Within DFT-PBE, the (010) ZrTiN surface (#65) (3.8 Å thin film) is found to have a work function of 3.48 eV. In the lab, NiSi (Pnma) shows a work function of 4.82 eV. The (010) facet of nickel monosilicide (NiSi) (#59) (9.8 Å thin film) was studied in DFT-PBEsol, where its work function equals 4.95 eV. Within DFT-PBEsol, the (010) surface of IrBi2 (P21/c) (film thickness 13.6 Å) is found to have a work function of 4.27 eV. A neutral bismuth monovacancy (V$_{\mathrm{Bi}}$) in a sheet of BiSbSe$_3$ (20 atoms/cell) was studied in DFT (LDA) (remark: doubtful), where its work function equals 6.11 eV. Within WC, a (001) film of SnGeO4 (about 8 Å thick ({101} on the underlying tetragonal axes), with Se for the outermost O) is found to have a work function of 5.38 eV. Within DFT-PBE, a (001) film of CuAl4 (about 12 Å thick ({311} on the underlying cubic axes), with Sn for the outermost Al) is found to have a work function of 4.03 eV. Within DFT-PBEsol, the (001) MnAu$_2$ surface (#139) (12.9 Å thin film) is found to have a work function of 4.91 eV. A two-dimensional structure of Nb$_4$S$_2$Te$_5$Se was studied in WC, where its work function equals 5.10 eV. Within PBE+D3(BJ), a two-dimensional structure of beta-Bi$_2$Pd (4 monolayers) is found to have a work function of 3.76 eV. the (11-20) SnGe surface (#194) (9.7 Å thin film) was studied in r2SCAN+SOC, where its work function equals 4.46 eV. Within DFT-r2SCAN, the (001) AgCu surface (#129) (21.5 Å thin film) is found to have a work function of 4.37 eV. Within vdW-DF-cx, a thin film exposing the (100) face of TaMo (ca. 10 Å thick, outermost tantalum exchanged for titanium) is found to have a work function of 3.78 eV. The (111) surface of purple plague (AuAl2) (Fm-3m) (13.9 Å film) was studied in DFT (LDA), where its work function equals 4.45 eV. In experiments on CoSi2 (Fm-3m), the work function is 4.77 eV (photoemission in ultrahigh vacuum). the (110) fluorite-type cobalt disilicide surface (5.6 Å thin film) was studied in DFT-r2SCAN, where its work function equals 4.97 eV. Within revPBE+D3(BJ), the (100) surface of InBAlAs3 (Imm2) (film thickness 9.6 Å) is found to have a work function of 4.54 eV. In experiments on WSi2 (I4/mmm), the work function is 4.7 eV (approximate mid-value of reported values). Within DFT-HSE06, the (0001) C40 tungsten disilicide surface (4.4 Å thin film) is found to have a work function of 4.22 eV.